With LDA, we obtain for a 2D slab of LuTlAsCl in No. 160 (4L) (remark: doubtful) an electron affinity of 5.20 eV.
With HSEsol, we obtain for a 2D slab of 2H-WTe2 (thickness 1 layer) an electron affinity of 3.50 eV.
Calculations on a (11-20)-oriented surface of BeZnSe2 in No. 156 (3.9 Å thick film) with RPBE yield an electron affinity of 2.37 eV.
With LDA, we obtain for a (10-10)-oriented surface of MgCdZnTe3 in No. 186 (11.6 Å thick film) an electron affinity of 4.06 eV.
Calculations on a (100)-oriented surface of ordered Ge0.5Si0.5O2 in No. 12 (4.4 Å thick film) with r²SCAN yield an electron affinity of 6.19 eV.
With GGA-PBE, we obtain for a (11-20)-oriented surface of Li2TaSbO6 in No. 148 (10.4 Å thick film) an electron affinity of 4.79 eV.
With HSE06@PBE, we obtain for a (0001)-oriented surface of α-quartz SiO2 in No. 154 (9.1 Å thick film) an electron affinity of 4.10 eV. When SiO2 (phase not stated) is measured, the electron affinity is 0.9 eV.
Calculations on a 2D slab of 2H-WSSe in No. 186 (3L) with PBE+D3(BJ) (remark: doubtful) yield an electron affinity of 3.30 eV.
Calculations on a (010)-oriented surface of SrCaSi in No. 62 (9.8 Å thick film) with LDA yield an electron affinity of 2.78 eV.
Calculations on a (110)-oriented surface of ordered Sn0.25Si0.25Ge0.5 in No. 122 (hydrogen-terminated film, 8.2 Å thick) with GGA-PBEsol yield an electron affinity of 3.46 eV.
Calculations on a (010)-oriented surface of ordered Hf0.5Ti0.5O2 in No. 11 (3.6 Å thick film) with SCAN (remark: doubtful: the cells may differ in a second way, such as a distortion that only some of them made, so their differences needn't come from the stated change) yield an electron affinity of 4.05 eV.
With r2SCAN+rVV10, we obtain for a sheet of WMoO6 in Pmn21 (1 layer) (remark: doubtful) an electron affinity of 7.63 eV.
With HSE06, we obtain for a (10-10)-oriented surface of ordered Mg0.5Zn0.5Se in No. 186 (10.8 Å thick film) an electron affinity of 3.68 eV.
Calculations on a 2D slab of AgAlCl4 in No. 12 (2L) with HSE06@PBE yield an electron affinity of 3.01 eV.
With revPBE+D3(BJ), we obtain for the (0001) surface of corundum-type In2O3 in R-3c (7.3 Å film) an electron affinity of 4.78 eV. In experiments on In2O3 (Ia-3), the electron affinity is 4.3 eV.
With GGA-PBE, we obtain for a (100)-oriented surface of tetragonal ZrO2 (7.2 Å thick film) an electron affinity of 2.48 eV. Experiment gives ZrO2 (phase not stated) an electron affinity of 2.4 eV.
Calculations on a (11-20)-oriented surface of In2AlSb2As in No. 156 (4.4 Å thick film) with HSE03 yield an electron affinity of 3.50 eV.
With r²SCAN, we obtain for a (100)-oriented surface of Si3CSn2 in No. 44 (11.2 Å thick film) an electron affinity of 4.60 eV.
Calculations on a 2D slab of ordered AlSe0.5S0.5 in No. 160 (2L) with PBEsol+D3 (remark: doubtful) yield an electron affinity of 4.13 eV.
With PBE+D3(BJ), we obtain for a (100)-oriented surface of ordered Sn0.5Ge0.5O2 in No. 113 (6.9 Å thick film) an electron affinity of 6.06 eV.
With PBE0@PBE, we obtain for a 2D slab of ε-InSe (3L) an electron affinity of 4.24 eV. Experiment gives InSe (layered, R3m) an electron affinity of 4.45 eV (few layers).
Calculations on a (001) film of PbSe (about 9 Å thick, with Sr for the outermost Pb) with MS2 yield an electron affinity of 2.72 eV.
With HSE06@PBE, we obtain for a (100)-oriented surface of LiBiSeTe in No. 31 (8.9 Å thick film) an electron affinity of 4.08 eV.
Calculations on a (110)-oriented surface of chalcopyrite AgInS2 (8.4 Å thick film) with GGA-PBE yield an electron affinity of 4.64 eV.
With r²SCAN, we obtain for a 2D slab of BAs in No. 194 (2L) an electron affinity of 4.73 eV.
Calculations on a (110)-oriented surface of vacancy-ordered double perovskite Cs2PbCl6 in No. 225 (7.7 Å thick film) with HSE06@PBE yield an electron affinity of 5.59 eV.
Calculations on the (010) surface of FeAsS in P21/c (11.2 Å film) with GGA-PBE (remark: doubtful) yield an electron affinity of 4.67 eV.
With GGA-PBE, we obtain for a (001) film of Na3PS4 (about 14 Å thick (on the ordered crystal's own axes), with Te for the outermost S) an electron affinity of 3.86 eV.
With PBE0@PBE, we obtain for the (001) surface of gamma-SnF2 in P41212 (6.1 Å film) an electron affinity of 2.00 eV.
With GGA-PBEsol, we obtain for the (010) surface of monoclinic Cu2GeS3 in Cc (11.1 Å film) an electron affinity of 4.62 eV.
Calculations on a 2D slab of PbGeS3 in No. 14 (thickness 1 layer) with rev-vdW-DF2 yield an electron affinity of 3.96 eV.
Calculations on a 2D slab of gamma-GaSe in No. 160 (2L) with HSE06@PBE yield an electron affinity of 3.62 eV. Measurements on GaSe (phase not stated) find an electron affinity of 3.35 eV.